crystal; symmetry; system; lab value; method; remark; result
Au₂In₂CuSb; R3m, no. 160; -; -; r²SCAN; -; average volume per atom 22.3 Å³ per atom
YZr₂N₃; P3̄m1, no. 164; -; -; HSE06; -; average volume per atom 12.6 Å³ per atom
In₂GaN₃; P3̄m1, no. 164; -0.75% uniaxial strain along [0001]; -; r²SCAN; -; average transverse strain 0.152 %
ZrTi₂CuN; P4/mmm, no. 123; -; -; HSE06; -; calculated bandgap energy 0.00 eV
PbTe; P6₃/mmc, no. 194; +1.6% uniaxial strain along [11-20]; -; HSE06; -; min. optical phonon freq. at Γ (imag. as negative) -28.07 1/cm
TaWNb; Amm2, no. 38; -; -; r²SCAN+SOC; -; electronic DOS in a window of about ±0.2 eV centered on the Fermi energy 0.950 states/eV per atom
Na₂InYI₆; R3, no. 146; -; -; HSE06; -; min. optical phonon freq. at Γ (imag. as negative) 30.81 1/cm
CdGa4Bi4Te; R3m; -1.5% biaxial strain in the (11-20) plane; -; r²SCAN; -; perpendicular strain ε⊥ along the (112̄0) normal 1.074 %
SrNi₂SiGe; Fmm2, no. 42; -; -; r²SCAN; -; calculated bandgap energy 0.00 eV
YIn₃N₄; P4̄3m, no. 215; -; -; DD-r²SCANH; -; calculated bandgap energy 1.82 eV
Gd3Na2InS6; C2/m; -; -; GGA-PBEsol; without LO-TO splitting; highest-frequency Γ mode without LO–TO splitting 255 1/cm
α-PbO; -; -; -; LDA; without LO-TO splitting; highest-frequency Γ mode without LO–TO splitting 443 1/cm
MgAg2ZrSe4; I-42m; -; -; r²SCAN; -; "calculated density 4.899 g/cm^3; average nearest-neighbor distance ⟨dNN⟩ 2.580 angstrom; unit-cell parameter a 6.031 angstrom; lattice parameter c 12.06 angstrom; average distance from the Zr site to its 4 nearest neighbors 2.548 angstrom"
ordered HfSnSe₀.₅S₀.₅; P4mm, no. 99; -; -; GGA-PBEsol; -; bulk modulus B 112 GPa
MgCu₄Zn₂Ga; P4/mmm, no. 123; -; -; optPBE-vdW; -; average volume per atom 13.9 Å³ per atom
Cd₂PtAg; P4/mmm, no. 123; -; -; optB88-vdW; -; average volume per atom 18.4 Å³ per atom
ordered RbCl₀.₂₅Br₀.₇₅; Pm3̄m, no. 221; -2.4% uniaxial strain along [110]; -; PBEsol+D3(BJ); -; min. optical phonon freq. at Γ (imag. as negative) 26.72 1/cm
SiH₃Br; Cmc2₁, no. 36; -; -; LDA; -; average volume per atom 14.7 Å³ per atom
ScTlSSe; P-6m2; -; -; SevenNet-l3i5 (machine-learned potential); without LO-TO splitting; highest-frequency Γ mode without LO–TO splitting 312 1/cm
SrPbF₆; R3̄, no. 148; -; -; r²SCAN; doubtful: the cells may differ in a second way, such as a distortion that only some of them made, so their differences needn't come from the stated change; total (electronic + ionic) dielectric constant 5.1
ordered Mg₀.₅Zn₀.₅GeAs₂; Pc, no. 7; -; -; HISS; -; average volume per atom 23.4 Å³ per atom
LiCuAl2Se4; I-4; -; -; r²SCAN+D4; doubtful: it includes the strain energy of another functional's geometry; enthalpy of formation -0.99 eV per atom
Sc2LaCu; P4mm; -; -; r²SCAN; -; enthalpy of formation -0.07 eV per atom
ordered Ge₀.₅Si₀.₅C; P6̄m2, no. 187; +0.5% uniaxial strain along [1-100]; -; r²SCAN+D3(BJ); -; "strain-induced change in total energy 0.499 meV/atom; longitudinal stress in uniaxial tension (+) or compression (−) 2.236 GPa"
Ga₂AlTe₃; C2/m, no. 12; -1.2% uniaxial strain along [010]; -; HSE06+D3(BJ); -; calculated bandgap energy 2.00 eV
CrFePt₂Pd₂Cu₂; C222, no. 21; -; -; PET-OMat-S (machine-learned potential); not the ground state; enthalpy of formation -0.16 eV per atom
Co₂RhNi₃Zn₆; Immm, no. 71; -; -; SevenNet-l3i5 (machine-learned potential); -; min. optical phonon freq. at Γ (imag. as negative) 51.77 1/cm
InAs; P4₂/mnm, no. 136; -; InAs (F-43m): volume 27.79 Å³/atom (diffraction); PET-OMAD-S (machine-learned potential); -; average volume per atom 29.9 Å³ per atom
FeRhCoSi; F-43m; -1% uniaxial strain along [001]; -; r²SCAN; without LO-TO splitting; highest-frequency Γ mode without LO–TO splitting 296 1/cm
HfPb; Cmcm, no. 63; -; -; PET-MAD-S 1.6 (machine-learned potential); -; enthalpy of formation 0.08 eV per atom
NbWMo₂; P4/mmm, no. 123; -; -; PET-OMAD-S (machine-learned potential); -; "arithmetic mean of the Voigt and Reuss shear moduli 90.21 GPa; Hill Young's modulus EH 240.9 GPa; C11 357.4 GPa; C12 209.5 GPa; C13 163.7 GPa; C33 403.2 GPa"
ordered Hf₀.₂Zr₀.₈S₀.₆Se₁.₄; P3m1, no. 156; +3% uniaxial strain along [11-20], other dimensions held; -; optB88-vdW; -; calculated min. direct gap 0.760 eV